Within AFQMC on cohesion (against r2SCAN), hexagonal AlBBaF2O3 (P63/m, #176) is found to have a cohesive energy correction ΔE_coh from AFQMC of -0.05 eV/atom.
Within HSE, monoclinic Ag2HgS3SeSi (Cm, #8) is found to have a calculated smallest direct gap of 1.52 eV and a bandgap calculated with spin–orbit coupling (SOC) of 1.33 eV.
Within r²SCAN, the (114) surface of MnCo4Ge6 (I-42m) is found to have an E_surf of 1.45 J/m2.
Within r²SCAN, Tl2SnS3 (Cmcm) is found to have an atomic volume of 28.3 Å3/atom. In experiments on Tl2SnS3 (C2/m), the volume is 27.15 Å³/atom (diffraction).
Within r²SCAN, orthorhombic Eu3GeO (Imma, #74) is found to have a density ρ of 7.63 g cm⁻³, an energy relative to competing phases of -19 meV/atom, a cohesive energy (E_coh) of 4.30 eV/atom and a DOS(E_F) of 0.26 per eV per atom.
Within r²SCAN, a (100)-oriented surface of tetragonal BiLa4Te3 (I4/mmm, #139) is found to have an E_vac − E_F of 2.86 eV.
Within r²SCAN, Ba7Hf(BO3)6 (R-3) is found to have a magnetic moment per atom of 0.00 μ_B/atom.
tetragonal CoGe4Mn3Pr2 (P-4m2, #115) (double counting: fixed, bands: pbesol, kelvin: 600) was studied in PBEsol+DMFT at 600 K with a fixed double counting, paramagnetic (remark: 4f levels left out; 4f moments left out), where its paramagnetic DMFT band gap equals 0.0 eV, its largest long-lived local moment along one axis in paramagnetic DMFT equals 2.54 Bohr magnetons and its largest equal-time local moment ⟨m_z²⟩^(1/2) from dynamical mean-field theory (DMFT) equals 2.985 Bohr magnetons.
Within r2SCAN+U, orthorhombic Ca2CuFeO6Pb2 (Pnc2, #30) is found to have a magnetic moment per atom of 0.00 μ_B/atom.
tetragonal Fe2Ge2Y (I4/mmm, #139) was studied in r²SCAN, where its atomic volume equals 16.7 Å3/atom.
cubic MnN (F-43m, #216) was studied in r2SCAN+rVV10, where its atomic volume equals 10.8 Å3/atom.
Within HSEsol, rhombohedral ordered ZnTe0.25Se0.75 (R3m, #160) (remark: the crystal is unstable) is found to have a decomposition energy for Se(s) loss of 1.665 eV per Se atom.